Compound & Symmetry & System & Functional & Remark & Result & lab value \\
\hline
C2 N1 Zr3 & I4/mmm & - & PBEsol & without LO-TO splitting & highest optical phonon frequency at Γ 588 cm-1 & - \\
Mg1 S4 W1 & P2/c & (100) in-plane biaxial strain of -1.5% & PET-MAD-S 1.6 (machine-learned potential) & - & minimum optical phonon frequency ω$_{min}$ at the Γ point (imaginary modes negative) 52.43 cm-1 & - \\
Cd2Sn2NAs3 & C2 & - & r2SCAN & - & V/N 24.5 A^3/atom & - \\
Br2 Cl1 F4 I1 Na4 & Amm2 & - & PBEsol & - & static relative permittivity 5.7 & - \\
Au1 H5 Na2 & I4mm & - & PBEsol & - & Debye temperature (elastic) 248.8 K & - \\
Au1 Cu2 Zn1 & P4/mmm & - & revTPSS & - & density of states within about 0.2 eV of the Fermi energy 0.302 states/eV per atom; mean carrier speed at the Fermi energy 10.03 10⁵ m/s & - \\
Ge3 Si2 & R$\bar{3}$m & - & optB88-vdW & - & E$_{form}$ 0.03 eV atom⁻¹ & - \\
Ag2 Ba1 Se2 Si1 Te2 & C2 & - & r2SCAN+D3(BJ)-ATM & - & calculated direct band gap 0.559 eV & - \\
Al1 Ca1 Rh1 Si2 & I$\bar{4}$m2 & - & r2SCAN & without LO-TO splitting & highest optical phonon frequency at Γ 420 cm-1 & - \\
O2 Sc1 Sn1 & R$\bar{3}$m & at the lattice parameters of InSnO$_{2}$ & rSCAN & - & density of states within about 0.2 eV of the Fermi energy 0.106 states/eV per atom & - \\
Au1 Mo1 Zr2 & P4/mmm & - & OFR2 & - & calculated bandgap 0.00 eV & - \\
Ag2 S4 Sn1 Zn1 & I$\bar{4}$2m & (001) in-plane biaxial strain of +0.5% & optB86b-vdW & - & total energy per atom referenced to zero strain 0.133 meV atom⁻¹; mean in-plane normal stress in the tension-positive convention 0.252 GPa & - \\
Ag1 Hg1 P1 Se4 & Pc & - & PET-OMAD-S+D3(BJ) (machine-learned potential) & - & compression modulus 47 GPa & - \\
Pb1 Se3 Ti1 & P4mm & - & PBEsol & - & V/N 26.6 A^3/atom & - \\
Au1 Cu1 Ga2 Te4 & I$\bar{4}$2m & - & HSE06 & - & calculated bandgap 0.35 eV & - \\
B3N2As & I-4m2 & -3.6% uniaxial strain along [001] & r2SCAN & - & lattice parameter a 2.869 Å; cell length c 11.71 Å; crystal density 4.664 g/cc; mean nearest-neighbour (NN) spacing 1.697 Å; minimum first-shell coordination distance d$_{min}$ of N 1.648 Å; d$_{max}$ from N to its first coordination shell 1.654 Å & - \\
Nb2WC2 & R3m & - & r2SCAN & - & ρ(300 K) 24.9 μΩ·cm & - \\
Bi2 Cr1 Cu1 O6 & C2/m & - & r2SCAN & - & net magnetization 0.30 μB/atom & - \\
Al1 Cu2 In1 Te4 & I$\bar{4}$ & - & HSE12 & - & electron band mass 0.14 mₑ & - \\
Al1 Nb1 Ni1 Ru1 & I$\bar{4}$m2 & external pressure of 4 GPa & PET-OMat-S (machine-learned potential) & - & V/N 14.0 A^3/atom & - \\
Mg1 O2 Zn1 & P$\bar{4}$m2 & - & HSE06 & - & calculated direct band gap 3.436 eV & Mg1 O2 Zn1 (alloy, P63mc): band gap 4.5 eV (film) \\
Hg1 Mg2 Se1 Te3 Zn1 & Pm & - & LDA & - & V/N 29.4 A^3/atom & - \\
S5 Se3 Sn3 Zr1 & R3m & - & mBJ & - & electron band mass 0.52 mₑ & - \\
B3 BeS & - & [001] axis strained uniaxially by +2% & PET-OMat-S (machine-learned potential) & - & minimum optical phonon frequency ω$_{min}$ at the Γ point (imaginary modes negative) 548.3 cm-1 & - \\